Computed values

r²SCAN gives a neutral In-on-Hf antisite in MgIn2HfO6 [R3] (40-atom cell, from the pure elements) (remark: doubtful) a defect formation enthalpy ΔH<sub>f</sub> of 7.87 eV. r²SCAN gives a neutral Ca vacancy (next to 12 Ag, 3 Ca and 1 Ga) in Ca<sub>3</sub>Ag<sub>8</sub>Ga [Cm] (supercell of 36 atoms) a N(E) within ~0.4 eV of E<sub>F</sub> of 0.401 states/eV per atom. GAM predicts that Ti<sub>2</sub>Ni<sub>2</sub>Sn [P4<sub>2</sub>/mnm] has a calculated electronic band gap of 0.00 eV. HISS predicts that GdCrO<sub>3</sub> (100) [Pnma] (film 11.0 angstroms in thickness) (remark: not the ground state; doubtful: it includes the strain energy of another functional's geometry) has a surface formation energy of 1.72 J/m2. PBEsol+SOC gives MnBiO<sub>4</sub> (110) [I4<sub>1</sub>/amd] (film 5.1 angstroms in thickness) a highest spin moment of any atom of 1.607 Bohr magnetons and a max. abs. orbital moment on a single atom of 0.041 Bohr magnetons. WC gives the (11-20) surface of CsIBr2 [R-3m] (9.6 Å film) an ionization potential of 5.82 eV. SCAN predicts that Ge replacing vanadium in CsVCl<sub>6</sub> [F-43m] (1 of 4 replaced) (remark: doubtful: it includes the strain energy of another functional's geometry) has a ΔE<sub>sub</sub> of 3.17 eV. r²SCAN gives neutral interstitial C in MgZr<sub>3</sub>C<sub>2</sub> [P6<sub>3</sub>/mmc] (supercell of 36 atoms) a largest displacement of a host atom of 0.146 Å. OFR2 predicts that FeRh2S4 [Fd-3m] has a N(E) within ~0.4 eV of E<sub>F</sub> of 0.628 states/eV per atom. PET-MAD-S 1.6 (machine-learned potential) gives Zn replacing Al in HfRhAl [Pnma] (1 of 8 replaced) a ΔE<sub>sub</sub> of 0.70 eV. HSEsol predicts that Ni<sub>3</sub>B [Cmcm] has a N(E) within ~0.2 eV of E<sub>F</sub> of 0.381 states/eV per atom. HSE06 predicts that LaYAgZn (110) [F-43m] (film 7.7 angstroms in thickness) has a calculated electronic band gap of 0.00 eV. GGA-PBEsol gives Fe5Co6Ga [Immm] a polycrystalline longitudinal sound velocity of 6.306 km s⁻¹, a transverse elastic wave velocity in the polycrystal of 3.411 km s⁻¹ and a Debye temperature Θ<sub>D</sub> from the average sound velocity of 508.3 K. HSE06 predicts that Mg replacing Al in RuAl<sub>2</sub> [Fddd] (1 of 16 replaced) has a calculated maximum gap around the Fermi energy of 0.417 eV and a calculated E<sub>LUMO</sub> − E<sub>HOMO</sub> of 0.000 eV. Measurements on undoped RuAl2 (Fddd) find a band gap of 0.3 eV (polycrystal, 95% dense, Arrhenius fit of resistivity above 500 K). LDA predicts that SnO<sub>2</sub> [Fd-3m] has a VRH shear modulus G of 55.67 GPa, a VRH Young's modulus of 138.5 GPa, a c<sub>11</sub> of 140.2 GPa, a c<sub>12</sub> of 65.38 GPa, a c<sub>44</sub> of 72.70 GPa and a polycrystalline Poisson's ratio ν (Hill average) of 0.244. Experimentally, SnO2 (P42/mnm) has a Young's modulus of 236 GPa (298 K) and a Poisson's ratio of 0.29 (single crystal, Voigt-Reuss-Hill average of ultrasonic elastic constants). Experimentally, SnO2 (rutile, P42/mnm) has a shear modulus of 101.8 GPa. GGA-PBEsol gives Cl replacing S in a sheet of Ta<sub>2</sub>S (1 of 8 replaced) a ΔE<sub>sub</sub> of 0.80 eV.